Computed values

Compound, Symmetry, Case, Method, Remark, Volume [Å^3/atom], measured
Mg2Cd3S3Te2, R3m, -, GGA-PBEsol, -, 27.6, -
Pb4Zr3TiO12, P4/mmm, at 2 GPa, r²SCAN, -, 13.7, -
In2B4P3Sb3, P3m1, -, GGA-PBEsol, -, 18.5, -
In2Ga2SeTe3, R3m, -3.6% biaxial strain in the (0001) plane, r²SCAN, -, 25.7, -
Ba2Pt2Pd2As3, I-4m2, -, OFR2, -, 21.6, -
Zr4TiTaN6, Amm2, -, PET-OMat-S (machine-learned potential), -, 11.5, -
α-NaHg, -, -, PET-OMAD-S (machine-learned potential), -, 24.6, volume = 25.26 Å³/atom (diffraction)
C6H6S6, P21/c, -, rVV10, -, 13.3, "volume = 13.81 Å³/atom (293 K, diffraction)"
In2Ga2AlSb5, C2221, -, PET-OMat-S+D3(BJ) (machine-learned potential), -, 31.2, -
Ti2Mn2Ir2GaAl, P-4m2, -, LDA, -, 12.9, -
MoRu2RhAl2, P4mm, -, r²SCAN, -, 13.7, -
Zn5Al2, I4/mmm, at 2.5 GPa, r²SCAN, -, 15.0, -
Y4P3Bi, Pm-3m, at 1 GPa, PET-MAD-S 1.6+D3(BJ) (machine-learned potential), -, 24.5, -
Co4Al3Si, P4/mmm, -, LDA, -, 10.7, -
TaNbMn2Ni4, P4/mmm, -1% uniaxial strain along [001], GGA-PBEsol, -, 12.2, -
C4Te6, P21/c, at 2 GPa, SCAN+rVV10, -, 24.2, -
Ag2CuSiO4, I-4, -, GGA-PBEsol, -, 12.7, -
CaCuAsF, P4/nmm, +1% uniaxial strain along [100], r²SCAN, -, 16.4, -
TaCo2, I41/amd, -, PET-OMat-S (machine-learned potential), -, 12.8, TaCo2 (Fd-3m): volume = 12.59 Å³/atom (diffraction)
SbTeSe3, P21/m, -, r²SCAN, -, 30.8, -
YNiS3, Pnma, -3% biaxial strain in the (001) plane, GGA-PBEsol, -, 17.1, -
NaLa2Se3, P-3m1, -, BLYP, -, 30.6, -
Zr4In2AlGa, Cmmm, +1% biaxial strain in the (001) plane, r²SCAN, -, 20.8, -
Ti3Nb2V2, C2/m, -, MACE-MPA-0 (machine-learned potential), -, 16.4, -
Y2C3N6, R-3c, +1.2% biaxial strain in the (0001) plane, GGA-PBEsol, -, 16.3, -
Ir3Mg4, R-3m, -, PET-OMat-S (machine-learned potential), doubtful: it relaxed to a cell whose proportions differ from the given one's by over 8%, 17.1, -
C6H14N4O4Se2, P-1, -, r²SCAN+D3(BJ), -, 10.5, -
SrZn2YTe4, P2/m, -, r²SCAN+SOC, -, 29.8, -
Rh4NiCu, P3m1, -, LDA, -, 12.6, -
MnP-type PdSi, Pnma, at 3 GPa, r²SCAN, -, 14.5, PdSi (Pnma) at ambient pressure: volume = 14.51 Å³/atom (diffraction)
Sr2SiO4, I4/mmm, -, GGA-PBEsol, -, 11.9, -
Sr2S3, P-1, -, optB88-vdW, -, 26.5, -